Simulation summary

Hf3ZrS3Se5 (space group P3m1) by HSE03 => calculated band gap 0.62 eV
hexagonal WSbI (space group P-6m2, hexagonal), with the lattice vectors of WBiI by rev-vdW-DF2 => calculated band gap 0.00 eV
hexagonal Lu3CuS3Te2 (space group P-62m, hexagonal) by LDA => calculated band gap 1.35 eV
tetragonal PbSnCdS3 (space group I4mm, tetragonal) by r2SCAN => calculated band gap 0.00 eV
triclinic ordered Sn0.25Si0.75O2 (space group P1, triclinic), with the lattice vectors of Si3GeO8 by PBE0@PBE => calculated band gap 6.42 eV
rhombohedral C (space group R-3, rhombohedral) by GFN1-xTB (tight binding) => calculated band gap 4.49 eV [experimental value: C (phase not stated): band gap 5.47 eV (300 K)]
ZrWAg2S4 (space group P3m1) by HSE06 => calculated band gap 0.00 eV
tetragonal CoNi3Si8 (space group P4/mmm, tetragonal) by revTPSS => calculated band gap 0.00 eV
matlockite (PbFCl) (space group P4/nmm) by GW (G₀W₀@LDA) => calculated band gap 5.35 eV [experimental value: optical gap 4.59 eV (single crystal, transmission edge)]
orthorhombic Nb2CN (space group Pmm2, orthorhombic) by PBEsol => calculated band gap 0.00 eV
A-type Lu2O3 (space group P-3m1, trigonal) by HSE06@PBE => calculated band gap 5.47 eV [experimental value: Lu2O3 (cubic, Ia-3): band gap 5.8 eV]
rhombohedral PtCo3SiS2 (space group R-3m, rhombohedral), external pressure of 5 GPa by PBEsol => calculated band gap 0.00 eV
hexagonal CuO (space group P63/mmc, hexagonal), external pressure of 2.5 GPa by PBEsol => calculated band gap 0.00 eV
rhombohedral ordered Sc0.6Al0.4N (space group R-3m, rhombohedral), (0001) in-plane biaxial strain of -4.5%, no out-of-plane cell relaxation by PBE (remark: doubtful: the gap is so narrow that the bands may be crossed or inverted) => calculated band gap 0.07 eV
hexagonal ordered MoSe0.5Te1.5 (space group P-6m2, hexagonal), P3m1 configuration, 15% heteroatomic pairs by HSE06@PBE => calculated band gap 0.81 eV
monoclinic Cd3Mg3S5Se (space group Cm, monoclinic) by PBEsol => calculated band gap 1.81 eV